Computed values

Q: What does r²SCAN give for ordered InAs0.5P0.25Sb0.25 (I-4)?
A: The average volume per atom is 29.3 Å^3/atom.

Task: estimate the HSE06 result for Ca2Cu2In intermetallic (Immm).
Answer: average volume per atom 23.1 Å^3/atom

Task: estimate the r²SCAN result for AlGeO8Sc3 (Cm).
Answer: average volume per atom 11.3 Å^3/atom

Task: estimate the PBEsol result for TaMoNb4W6 intermetallic (I4/mmm).
Answer: average volume per atom 16.3 Å^3/atom

Task: estimate the PBEsol result for V2NbMo (P4/mmm).
Answer: average volume per atom 14.6 Å^3/atom

Q: What does rSCAN give for zinc-blende LiF (F-43m)?
A: The average volume per atom is 10.0 Å^3/atom.
In experiments on LiF (Fm-3m), the volume is 8.17 Å³/atom (diffraction).

Task: estimate the r2SCAN50 result for ordered Zn0.25Hg0.75Te (P-43m).
Answer: average volume per atom 32.5 Å^3/atom

Task: estimate the rVV10 result for HfPtSe3Te (P3m1) (biaxially strained by +0.75% in the (0001) plane).
Answer: average volume per atom 25.8 Å^3/atom

Task: estimate the HISS result for LaFe2Si2 (lanthanum iron silicide) (I4/mmm).
Answer: average volume per atom 16.0 Å^3/atom

Q: What does r²SCAN give for HfZrAsN (R3m)?
A: The average volume per atom is 15.6 Å^3/atom.

Task: estimate the PBEsol result for Nb2In intermetallic (I4/mmm).
Answer: average volume per atom 18.8 Å^3/atom

Q: What does r²SCAN give for ordered AgAl0.5Ga0.5STe (P1)?
A: The average volume per atom is 25.7 Å^3/atom.